When cubic NaO3Br (P213) is calculated with DFT (PBEsol), the lattice parameter along the a axis is 6.673 Å, the crystal density is 3.373 g/cm3, the mean NN distance is 1.826 Å and the mean bond length at the Br site for 3-fold coordination is 1.682 Å. Measurements on it find a = 6.707 Å (295 K) and a density of 3.34 g/cm³ (cubic).

When the (110) surface of chalcopyrite CuGaSe2 (I-42d) (4.0 Å film) is calculated with RPBE, the computed band gap Eg is 2.0 eV. In the lab, bulk CuGaSe2 (chalcopyrite, I-42d) shows a band gap of 1.7 eV.

When monoclinic Pd2CdHg3Al2 (Pm) is calculated with DFT (PBEsol), the formation enthalpy is -0.3 eV atom⁻¹.

We ran PBE+D3(BJ) on Ga_i^{0} in hexagonal Ga2TeS (P-6m2) (biaxially strained by +1.5% in the (0001) plane (ordered-cell indices), supercell of 32 atoms, chemical potentials of the pure elements) and found that its defect formation enthalpy ΔHf is 1.0 eV.

We ran HSE06@PBE on a (11-20)-oriented surface of rhombohedral SiGe (R-3m) (d_slab = 7.9 Å, hydrogen termination) and found that its CBM depth below vacuum is 3.1 eV.

We ran r2SCAN+D3(BJ) on Sb_Te in trigonal PtSTe (P-3m1) (1 out of 8) and found that its ΔE_sub is 0.1 eV.

We ran HSE06@PBE on O_i^{0} in monoclinic GaAl3As4 (Pm) (supercell of 32 atoms) and found that its computed maximum bandgap in the neighbourhood of the Fermi energy is 1.831 eV and its computed electronic gap between occupied and empty levels is 1.831 eV. As measured, undoped Ga0.25Al0.75As (alloy, F-43m) has a band gap of 2.0 eV (300 K, indirect, Schottky barrier photoresponse).

When a (010)-oriented surface of monoclinic Na2ZnHfO4 (C2/m) (film thickness 6.3 Å) is calculated with DFT (PBEsol), the surface energy σ is 1.3 J m-2.